DFT results

[DFT (r2SCAN)] Sr3NiGa10 intermetallic [#47]: average volume per atom = 21.1 Å3/atom
[DFT (r2SCAN)] Mg2Pd4SnBi [R-3m]: average volume per atom = 17.6 Å3/atom
[r2SCAN+U+rVV10] VF3·2H2O [#14]: average volume per atom = 9.0 Å3/atom [measured: volume = 9.50 Å³/atom (100 K, diffraction)]
[r2SCAN+rVV10] Tl2SrGeI6 [#146]: average volume per atom = 42.6 Å3/atom
[DFT (r2SCAN)] Ca3MgZn3 intermetallic [#12]: average volume per atom = 25.8 Å3/atom
[r2SCAN+U] CaCrAs2O7 [P21/c]: average volume per atom = 13.4 Å3/atom
[DFT (r2SCAN)] VMoPd intermetallic [#129]: average volume per atom = 14.6 Å3/atom
[DFT (r2SCAN)] Sc6Si2SbSe3 [#12]: average volume per atom = 21.5 Å3/atom
[r2SCAN+rVV10] Cs2Li2NpSe4 (cesium lithium neptunium selenide) [#12]: average volume per atom = 28.9 Å3/atom
[DFT (r2SCAN)] TiTcRhSn intermetallic [#216]: average volume per atom = 15.6 Å3/atom
[DFT (r2SCAN)] Rb2TlInO4 (rubidium thallium indium oxide) [#10]: average volume per atom = 16.1 Å3/atom
[DFT (r2SCAN)] Cu3SbS4 [P-43m]: average volume per atom = 19.4 Å3/atom [measured: Cu3SbS4 (I-42m): volume = 19.55 Å³/atom (diffraction)]
[DFT (r2SCAN)] La5Pb3 intermetallic [#193]: average volume per atom = 35.6 Å3/atom
[DFT (r2SCAN)] Sb2(SO4)3 [#14]: average volume per atom = 14.9 Å3/atom [measured: volume = 12.96 Å³/atom (diffraction)]
[DFT (r2SCAN)] TiPdZn6 intermetallic [#38]: average volume per atom = 14.3 Å3/atom
[r2SCAN+U] Ca4Mn4O11 (calcium manganese oxide) [#4]: average volume per atom = 11.2 Å3/atom
[r2SCAN+rVV10] Pa3IBr7 [#156]: average volume per atom = 31.9 Å3/atom
[r2SCAN+rVV10] Rb6Au2H3Br [#12]: average volume per atom = 31.5 Å3/atom
[DFT (r2SCAN)] Y3AlO (yttrium aluminum oxide) [#221]: average volume per atom = 21.0 Å3/atom
[r2SCAN+rVV10] LiAgBr3 [Cc]: average volume per atom = 24.7 Å3/atom
[DFT (r2SCAN)] CsTl(NO3)2 [#15]: average volume per atom = 19.8 Å3/atom
[r2SCAN+rVV10] CsAuAl2Br8 (cesium gold aluminum bromide) [#148]: average volume per atom = 31.2 Å3/atom
[DFT (r2SCAN)] CoNi3 [P4/nmm]: average volume per atom = 10.6 Å3/atom
[DFT (r2SCAN)] PrIr3B2 (praseodymium iridium boride) [#191]: average volume per atom = 13.8 Å3/atom [measured: volume = 13.60 Å³/atom (diffraction)]